1. NdNiO2 [P4/mmm]: GGA-PBEsol volume 12 Å³/atom; vs experiment: volume 12.61 Å³/atom (diffraction)
2. BeMnF6 (beryllium manganese fluoride) [Cc]: r2SCAN meta-GGA (remark: the magnetic order is undecided) largest atomic moment 2.32 μB, magnetisation 0.39 T, lead of parallel spins over the best other order -0.1 meV per magnetic atom
3. TiSnO4 (titanium tin oxide) [Pmc21]: r2SCAN meta-GGA density 5.13 g/cm³, cohesive energy 5.69 eV/atom
4. MgPNS2 [P21/c]: r2SCAN+rVV10 volume 18 Å³/atom